DD-RSH-CAM gives chalcopyrite MgSiN2 (+1% (001) biaxial strain) a theoretical smallest direct gap of 5.894 eV. In experiments on MgSiN2 (Pna21), the smallest direct gap is 6.35 eV (film, optical transmittance).
DD-r²SCANH gives Hf3GeO8 (C2/m) a theoretical smallest direct gap of 5.000 eV.
GGA-PBEsol gives GaIrTiZn (F-43m) a theoretical smallest direct gap of 0.590 eV.
HSE12s+SOC gives In4BAs2PSb2 (Cm) (biaxially strained by -2.4% in the (001) plane, cell otherwise fixed) a theoretical smallest direct gap of 0.553 eV, an energy relative to the unstrained cell of 14.86 meV/atom and a mean in-plane stress, positive in tension of -3.933 GPa.
HSEsol predicts that Al3P2Sb (I-4m2) (+2% (001) biaxial strain) has a theoretical smallest direct gap of 1.775 eV.
GGA-PBEsol gives beta-Ga2O3 (biaxially strained by +3% in the (010) plane, cell otherwise fixed) a theoretical smallest direct gap of 1.824 eV. Experiment gives unstrained Ga2O3 (β, monoclinic, C2/m) a smallest direct gap of 4.76 eV.
HSE06+D3(BJ) gives SiTe (Cmc21) (-3% biaxial strain in the (010) plane, other dimensions held) a theoretical smallest direct gap of 1.111 eV, an energy relative to the unstrained cell of 19.83 meV/atom and a mean in-plane stress, positive in tension of -4.217 GPa.
MS2 predicts that HgPbS2 (P3m1) (cell parameters taken from CdHgS2) has a theoretical smallest direct gap of 0.771 eV.
optB88-vdW gives AlIn2Y2N5 (R-3m) (applied [0001]–[11-20] shear of +4.5%) a theoretical smallest direct gap of 1.608 eV.
HSE06 hybrid DFT predicts that Na2CaSnSTe3 (Cm) (+2% biaxial strain in the (100) plane) has a theoretical smallest direct gap of 1.877 eV.
GGA-PBEsol predicts that SnScIO6 (P312) (+1.2% (0001) biaxial strain) has a theoretical smallest direct gap of 0.938 eV.
GGA-PBEsol predicts that rock-salt TlBr has a theoretical smallest direct gap of 1.837 eV. When TlBr (Pm-3m) is measured, the smallest direct gap is 3.05 eV (optical).
r²SCAN+rVV10 gives galena (PbS) (applied [110]–[001] shear of +1.5%) a theoretical smallest direct gap of 0.570 eV. In the lab, unstrained PbS (rocksalt, Fm-3m) shows a smallest direct gap of 0.41 eV (300 K).
MGGAC gives AlLiO2 (I-42d) (cell parameters taken from LiGaO2) a theoretical smallest direct gap of 6.255 eV.
HSE06 hybrid DFT gives Cu2SrO2 (I4_1/amd) a theoretical smallest direct gap of 3.189 eV. When it is measured, the optical gap is 3.3 eV (tetragonal, direct, approximate).
HISS+SOC predicts that In5AsSb4 (Cm) has a theoretical smallest direct gap of 0.367 eV and a hole mass (harmonic mean over directions) of 0.055 m_e.
GGA-PBEsol predicts that Ga3Al2BN6 (P3m1) has a theoretical smallest direct gap of 2.572 eV.
HISS+SOC predicts that In6GaAlSb8 (R3m) has a theoretical smallest direct gap of 0.190 eV.
HSE06 hybrid DFT gives Ga3AlAs3Sb (R3m) a theoretical smallest direct gap of 0.677 eV and a hole mass (harmonic mean over directions) of 0.160 m_e.
r²SCANh predicts that SnBa2O4 (Fddd) has a theoretical smallest direct gap of 4.085 eV.
GFN1-xTB (tight binding) predicts that Mo3S3Se2Te (Cm) (-0.75% (001) biaxial strain) (remark: doubtful: it relaxed to a cell whose proportions differ from the given one's by over 8%) has a theoretical smallest direct gap of 1.391 eV.
PBEsol0 gives HfTi2SiO8 (Cmm2) (at 4.5 GPa) a theoretical smallest direct gap of 4.132 eV.
HSE06 hybrid DFT gives Ge3Si2C (I-4m2) (+0.5% (001) biaxial strain) (remark: doubtful) a theoretical smallest direct gap of 0.217 eV.
HSE12 predicts that Al4P2AsSb (Amm2) (+0.75% biaxial strain in the (001) plane) has a theoretical smallest direct gap of 1.496 eV.